Computed values

Within PBEsol, Pb3STe2 [P-3m1] is found to have a unit-cell edge length a of 4.427 Å, a lattice constant c of 10.83 Å, a calculated density of 8.212 g/cc and a mean distance to the closest neighbouring atom of 3.095 Å. B1 strontium telluride (at a pressure of 0.5 GPa) was studied in PBEsol, where its unit-cell edge length a equals 6.570 Å, its calculated density equals 5.040 g/cc, its mean distance to the closest neighbouring atom equals 3.285 Å, its minimum first-shell distance around Te equals 3.285 Å, its largest Te–ligand distance in the first coordination shell equals 3.285 Å and its ΔV/V equals -1.336 %. Experiment gives SrTe (cF8, Fm-3m) at ambient pressure a = 6.66 Å. Experiment gives SrTe (rock-salt, Fm-3m) at ambient pressure a density of 4.83 g/cm³. Within PBEsol, B3 beryllium selenide (at a pressure of 12 GPa) is found to have a unit-cell edge length a of 4.930 Å, a calculated density of 4.878 g/cc, a mean distance to the closest neighbouring atom of 2.135 Å, a minimum first-shell distance around Se of 2.135 Å, a largest Se–ligand distance in the first coordination shell of 2.135 Å and a ΔV/V of -11.22 %. Experiment gives BeSe (sphalerite, F-43m) at ambient pressure a = 5.139 Å (298 K) and a density of 4.315 g/cm³. C [R-3m] (+1.2% biaxial strain in the (0001) plane) was studied in rev-vdW-DF2, where its unit-cell edge length a equals 2.495 Å, its lattice constant c equals 20.31 Å, its calculated density equals 2.186 g/cc, its mean distance to the closest neighbouring atom equals 1.440 Å, its minimum first-shell distance around C equals 1.440 Å and its largest C–ligand distance in the first coordination shell equals 1.440 Å. In the lab, unstrained C (phase not stated) shows a density of 3.5 g/cm³ (293 K, higher of two allotrope values). Within PBEsol, Na2HgO2 [I4/mmm] (at 5 GPa) is found to have a unit-cell edge length a of 3.273 Å, a lattice constant c of 13.17 Å, a calculated density of 6.558 g/cc, a mean distance to the closest neighbouring atom of 2.099 Å, a minimum first-shell distance around O of 1.979 Å and a largest O–ligand distance in the first coordination shell of 1.979 Å. In the lab, Na2HgO2 (I4/mmm) at ambient pressure shows a = 3.42, c = 13.32 Å (diffraction). Within PBEsol, NiAs-type vanadium phosphide [P6₃/mmc, hexagonal] is found to have a unit-cell edge length a of 3.084 Å, a lattice constant c of 6.252 Å, a calculated density of 5.284 g/cc and a mean distance to the closest neighbouring atom of 2.369 Å. In the lab, VP (P63/mmc) shows a = 3.18, c = 6.22 Å (powder X-ray diffraction) and a density of 4.993 g/cm³ (X-ray). CaC2-type barium peroxide was studied in PBEsol, where its unit-cell edge length a equals 3.773 Å, its calculated density equals 5.849 g/cc, its mean distance to the closest neighbouring atom equals 1.864 Å, its minimum first-shell distance around O equals 1.478 Å and its largest O–ligand distance in the first coordination shell equals 1.478 Å. In experiments on it, a = 3.815, c = 6.851 Å (tetragonal CaC2 type, 298 K) and the density is 5.43 g/cm³ (tetragonal). Within r2SCAN, cubic cesium silver antimony chloride (at a pressure of 6 GPa) is found to have a unit-cell edge length a of 10.21 Å, a calculated density of 4.417 g/cc, a mean distance to the closest neighbouring atom of 2.756 Å, a minimum first-shell distance around Sb of 2.567 Å, a largest Sb–ligand distance in the first coordination shell of 2.567 Å and a ΔV/V of -12.93 %. Experimentally, Cs2AgSbCl6 (Fm-3m) at ambient pressure has a = 10.664 Å (single crystal, 213 K, single-crystal X-ray diffraction). HfSiC₂ [P3m1, trigonal] (biaxially strained by +0.8% in the (0001) plane) was studied in PBEsol, where its unit-cell edge length a equals 3.392 Å, its lattice constant c equals 5.271 Å, its calculated density equals 7.292 g/cc, its mean distance to the closest neighbouring atom equals 1.948 Å, its minimum first-shell distance around C equals 1.847 Å and its largest C–ligand distance in the first coordination shell equals 2.233 Å. Within PBEsol, CuAu-ordered InGaP₂ is found to have a unit-cell edge length a of 3.986 Å, a lattice constant c of 5.685 Å, a calculated density of 4.532 g/cc, a mean distance to the closest neighbouring atom of 2.415 Å, a minimum first-shell distance around Ga of 2.380 Å and a largest Ga–ligand distance in the first coordination shell of 2.380 Å. Within r2SCAN, NbAlC [P4/nmm, tetragonal] is found to have a unit-cell edge length a of 3.170 Å, a lattice constant c of 7.801 Å, a calculated density of 5.587 g/cc and a mean distance to the closest neighbouring atom of 2.055 Å. Within PBEsol, AlH3 [R-3c] (at 10 GPa) is found to have a unit-cell edge length a of 4.052 Å, a lattice constant c of 11.35 Å, a calculated density of 1.853 g/cc, a mean distance to the closest neighbouring atom of 1.689 Å, a minimum first-shell distance around H of 1.689 Å and a largest H–ligand distance in the first coordination shell of 1.689 Å. In the lab, AlH3 (R-3c) at ambient pressure shows a density of 1.48 g/cm³. In the lab, AlH3 (α, R-3c) at ambient pressure shows a = 4.449, c = 11.804 Å. Within PBEsol, Al [Fm-3m] (at 3 GPa) is found to have a unit-cell edge length a of 3.969 Å, a calculated density of 2.865 g/cc, a mean distance to the closest neighbouring atom of 2.807 Å, a minimum first-shell distance around Al of 2.807 Å, a largest Al–ligand distance in the first coordination shell of 2.807 Å and a ΔV/V of -3.316 %. In the lab, Al (cubic, Fm-3m) at ambient pressure shows a density of 2.7 g/cm³ (293 K). In the lab, Al (fcc, Fm-3m) at ambient pressure shows a = 4.04 Å (298 K). Sr2ZnN2 [I4/mmm] was studied in PBEsol, where its unit-cell edge length a equals 3.818 Å, its lattice constant c equals 12.69 Å, its calculated density equals 4.824 g/cc and its mean distance to the closest neighbouring atom equals 2.098 Å. In the lab, Sr2ZnN2 (I4/mmm) shows a = 3.857, c = 12.935 Å (diffraction). Within r2SCAN, beta-strontium cyanamide [R-3m, rhombohedral] is found to have a unit-cell edge length a of 3.975 Å, a lattice constant c of 15.13 Å, a calculated density of 3.072 g/cc and a mean distance to the closest neighbouring atom of 1.582 Å. Experiment gives it a = 3.973, c = 15.028 Å (293 K, diffraction). antifluorite Li2Se [Fm-3m] (+1% uniaxial strain along [111]) was studied in PBEsol, where its unit-cell edge length a equals 5.966 Å, its calculated density equals 2.904 g/cc, its mean distance to the closest neighbouring atom equals 2.579 Å, its minimum first-shell distance around Se equals 2.579 Å, its largest Se–ligand distance in the first coordination shell equals 2.598 Å and its average transverse strain equals -0.178 %. Measurements on unstrained Li2Se (Fm-3m) find a density of 2.91 g/cm³. Measurements on unstrained Li2Se (antifluorite, Fm-3m) find a = 6.017 Å. Within PBEsol, cubic barium stannate [Pm-3m, cubic] is found to have a unit-cell edge length a of 4.128 Å, a calculated density of 7.178 g/cc, a mean distance to the closest neighbouring atom of 2.235 Å, a minimum first-shell distance around O of 2.064 Å and a largest O–ligand distance in the first coordination shell of 2.064 Å. As measured, BaSnO3 (Pm-3m) has a = 4.12 Å (perovskite) and a density of 7.24 g/cm³. zinc blende ZnTe was studied in PBEsol, where its unit-cell edge length a equals 6.069 Å, its calculated density equals 5.736 g/cc, its mean distance to the closest neighbouring atom equals 2.628 Å, its minimum first-shell distance around Te equals 2.628 Å and its largest Te–ligand distance in the first coordination shell equals 2.628 Å. When it is measured, a = 6.101 Å (powder, X-ray diffraction) and the density is 5.636 g/cm³ (300 K). Within PBEsol, B2 MgAg (at a pressure of 15 GPa) is found to have a unit-cell edge length a of 3.127 Å, a calculated density of 7.180 g/cc, a mean distance to the closest neighbouring atom of 2.708 Å, a minimum first-shell distance around Ag of 2.708 Å, a largest Ag–ligand distance in the first coordination shell of 2.708 Å and a ΔV/V of -13.69 %. In experiments on MgAg (beta', Pm-3m) at ambient pressure, the density is 6.013 g/cm³ (single crystal, 350 K). In experiments on MgAg (Pm-3m) at ambient pressure, a = 3.28 Å (diffraction). ZrPtGe [F-43m] (-1% biaxial strain in the (111) plane) was studied in PBEsol, where its unit-cell edge length a equals 6.104 Å, its calculated density equals 10.48 g/cc, its mean distance to the closest neighbouring atom equals 2.636 Å, its minimum first-shell distance around Ge equals 2.634 Å, its largest Ge–ligand distance in the first coordination shell equals 2.671 Å and its εzz (z normal to the (111) plane) equals 0.837 %. Within PBEsol, NiAs-type PtSn is found to have a unit-cell edge length a of 4.125 Å, a lattice constant c of 5.441 Å, a calculated density of 13.00 g/cc and a mean distance to the closest neighbouring atom of 2.731 Å. As measured, it has a = 4.103, c = 5.428 Å (NiAs type) and a density of 13.18 g/cm³ (niggliite, nickeline group). Cd₃HgS₄ [P-4m2, tetragonal] was studied in PBEsol, where its unit-cell edge length a equals 4.139 Å, its lattice constant c equals 11.67 Å, its calculated density equals 5.535 g/cc and its mean distance to the closest neighbouring atom equals 2.529 Å. hexagonal lanthanum oxysulfide (at a pressure of 2 GPa) was studied in PBEsol, where its unit-cell edge length a equals 3.998 Å, its lattice constant c equals 6.830 Å, its calculated density equals 6.004 g/cc, its mean distance to the closest neighbouring atom equals 2.512 Å, its minimum first-shell distance around La equals 2.393 Å and its largest La–ligand distance in the first coordination shell equals 2.395 Å. When La2O2S (hexagonal, P-3m1) at ambient pressure is measured, a = 4.062, c = 6.943 Å and the density is 5.81 g/cm³. TiWCo₆ [P-6m2, hexagonal] was studied in PBEsol, where its unit-cell edge length a equals 5.024 Å, its lattice constant c equals 4.047 Å, its calculated density equals 10.99 g/cc and its mean distance to the closest neighbouring atom equals 2.439 Å. Within r2SCAN, rhombohedral barium titanate (biaxially strained by +1.5% in the (0001) plane) is found to have a unit-cell edge length a of 5.763 Å, a lattice constant c of 6.955 Å, a calculated density of 5.807 g/cc, a mean distance to the closest neighbouring atom of 2.062 Å, a minimum first-shell distance around O of 1.882 Å and a largest O–ligand distance in the first coordination shell of 1.882 Å. As measured, unstrained BaTiO3 (R3m) has a = 5.654, c = 6.954 Å (diffraction). As measured, unstrained BaTiO3 (phase not stated) has a density of 5.9 g/cm³ (described as isotropic). Ga₂AlSb₃ [I-4m2, tetragonal] was studied in PBEsol, where its unit-cell edge length a equals 4.344 Å, its lattice constant c equals 18.34 Å, its calculated density equals 5.102 g/cc and its mean distance to the closest neighbouring atom equals 2.653 Å. Within PBEsol, Mg₂ZnO₃ [I4/mmm, tetragonal] is found to have a unit-cell edge length a of 2.997 Å, a lattice constant c of 12.68 Å, a calculated density of 4.725 g/cc, a mean distance to the closest neighbouring atom of 2.106 Å, a minimum first-shell distance around O of 2.099 Å and a largest O–ligand distance in the first coordination shell of 2.131 Å. zinc blende gallium antimonide [F-43m, cubic] was studied in PBEsol, where its unit-cell edge length a equals 6.111 Å, its calculated density equals 5.572 g/cc, its mean distance to the closest neighbouring atom equals 2.646 Å, its minimum first-shell distance around Sb equals 2.646 Å and its largest Sb–ligand distance in the first coordination shell equals 2.646 Å. Measurements on it find a = 6.094 Å (cubic, 298 K) and a density of 5.6137 g/cm³ (single crystal, 298 K). Within PBEsol, In₂PSb [P3m1, trigonal] is found to have a unit-cell edge length a of 4.368 Å, a lattice constant c of 7.220 Å, a calculated density of 5.322 g/cc and a mean distance to the closest neighbouring atom of 2.622 Å. Within r2SCAN, calcite calcium carbonate is found to have a unit-cell edge length a of 5.021 Å, a lattice constant c of 16.96 Å, a calculated density of 2.693 g/cc, a mean distance to the closest neighbouring atom of 1.506 Å, a minimum first-shell distance around Ca of 2.363 Å and a largest Ca–ligand distance in the first coordination shell of 2.363 Å. In experiments on it, a = 4.99, c = 17 Å (calcite) and the density is 2.71 g/cm³ (trigonal (marble)). B4 zinc oxide (-2% [0001] uniaxial strain) was studied in PBEsol, where its unit-cell edge length a equals 3.260 Å, its lattice constant c equals 5.121 Å, its calculated density equals 5.736 g/cc, its mean distance to the closest neighbouring atom equals 1.970 Å, its minimum first-shell distance around Zn equals 1.970 Å and its largest Zn–ligand distance in the first coordination shell equals 1.978 Å. In experiments on unstrained ZnO (P63mc), the density is 5.606 g/cm³ (bulk). In experiments on unstrained ZnO (hexagonal, P63mc), a = 3.249, c = 5.205 Å. K₃Sb (potassium antimonide) [P6₃/mmc, hexagonal] was studied in r2SCAN, where its unit-cell edge length a equals 6.076 Å, its lattice constant c equals 10.77 Å, its calculated density equals 2.305 g/cc and its mean distance to the closest neighbouring atom equals 3.546 Å. In the lab, K3Sb (P63/mmc) shows a = 6.037 Å and a density of 2.35 g/cm³ (hexagonal, calculated density).